r²SCAN run on intermetallic YLu2Ni3In3 (Amm2) finished: density = 9.130 g/cm³, mean distance to the nearest neighbour = 2.749 Å, lattice constant a = 3.703 Å, lattice constant b = 12.79 Å, lattice constant c = 7.367 Å, mean distance from Y to its 11 nearest neighbours = 3.080 Å
HSE06 run on scandium aluminum nitride (Sc3AlN4) (P-43m) finished: density = 3.392 g/cm³, mean distance to the nearest neighbour = 2.000 Å, lattice constant a = 4.742 Å, mean distance from Al to its 4 nearest neighbours = 1.945 Å, mean distance from Sc to its 4 nearest neighbours = 2.092 Å
r²SCAN run on intermetallic CaMgInZn4 (I-4m2) finished: density = 5.472 g/cm³, mean distance to the nearest neighbour = 2.707 Å, mean distance from Mg to its 10 nearest neighbours = 2.867 Å, mean distance from In to its 10 nearest neighbours = 2.867 Å
r²SCAN run on Al4AsSb3 (I-42m) finished: density = 4.101 g/cm³, mean distance to the nearest neighbour = 2.558 Å, lattice constant a = 6.057 Å, lattice constant c = 12.10 Å, mean distance from Al to its 4 nearest neighbours = 2.624 Å
PBEsol run on barium strontium cobalt oxide (BaSrCo3O5) (Imm2) finished: density = 6.367 g/cm³, mean distance to the nearest neighbour = 2.056 Å, lattice constant a = 3.591 Å, lattice constant b = 3.961 Å, lattice constant c = 17.67 Å, mean distance from Sr to its 8 nearest neighbours = 2.679 Å
PBEsol run on Pt4Te3Se5 (Pm) finished: density = 10.00 g/cm³, mean distance to the nearest neighbour = 2.565 Å, lattice constant a = 5.001 Å, lattice constant b = 3.890 Å, lattice constant c = 13.29 Å, β of the conventional cell = 91.08 °
r²SCAN run on SnSeO5 (C2/c) finished: density = 4.582 g/cm³, mean distance to the nearest neighbour = 1.733 Å, lattice constant a = 6.996 Å, lattice constant b = 8.791 Å, lattice constant c = 7.185 Å, β of the conventional cell = 114.4 °
HSE06 run on Na4MgGe2Se6 (C2) finished: density = 3.842 g/cm³, mean distance to the nearest neighbour = 2.581 Å, lattice constant a = 7.756 Å, lattice constant b = 12.01 Å, lattice constant c = 7.129 Å, β of the conventional cell = 106.7 °; vs experiment: a = 7.722, b = 11.994, c = 7.096 Å (on the paper's own axes)
r²SCAN run on InGa3AlAs3Sb2 (Cm) finished: density = 5.176 g/cm³, mean distance to the nearest neighbour = 2.522 Å, lattice constant a = 34.41 Å, lattice constant b = 4.202 Å, lattice constant c = 7.289 Å, β of the conventional cell = 94.02 °
r²SCAN run on lanthanum yttrium aluminum oxide (La4Y3AlO12) (P-1) finished: density = 6.067 g/cm³, mean distance to the nearest neighbour = 2.157 Å, lattice constant a = 5.734 Å, lattice constant b = 5.927 Å, lattice constant c = 8.387 Å, mean distance from Y to its 6 nearest neighbours = 2.246 Å
PBEsol run on SnGe2SiTe5S3 (P1) finished: density = 4.753 g/cm³, mean distance to the nearest neighbour = 2.383 Å, lattice constant a = 5.660 Å, lattice constant b = 6.070 Å, lattice constant c = 10.44 Å, mean distance from Te to its 2 nearest neighbours = 2.642 Å
r²SCAN run on Ti8Pb3SiN4 (R-3m) finished: density = 7.710 g/cm³, mean distance to the nearest neighbour = 2.308 Å, lattice constant a = 6.365 Å, lattice constant c = 20.05 Å, mean distance from Pb to its 12 nearest neighbours = 3.079 Å, mean distance from Si to its 12 nearest neighbours = 3.063 Å
r²SCAN run on intermetallic La2Pd6Ga (C2/m) finished: density = 9.542 g/cm³, mean distance to the nearest neighbour = 2.625 Å, lattice constant a = 9.953 Å, lattice constant b = 5.720 Å, lattice constant c = 6.215 Å, β of the conventional cell = 104.1 °
r²SCAN run on intermetallic Ta3Nb5 (Im-3m) finished: density = 11.59 g/cm³, mean distance to the nearest neighbour = 2.862 Å, lattice constant a = 6.609 Å, mean distance from Nb to its 8 nearest neighbours = 2.862 Å
r²SCAN+D3(BJ) run on Pt8Te3Se5 (Cm) finished: density = 11.69 g/cm³, mean distance to the nearest neighbour = 2.472 Å, lattice constant a = 13.24 Å, lattice constant b = 7.641 Å, lattice constant c = 7.915 Å, β of the conventional cell = 123.9 °
r²SCAN run on Ag12In3Au (Im-3m) finished: density = 10.53 g/cm³, mean distance to the nearest neighbour = 2.934 Å, lattice constant a = 8.335 Å, mean distance from In to its 12 nearest neighbours = 2.952 Å, mean distance from Au to its 12 nearest neighbours = 2.931 Å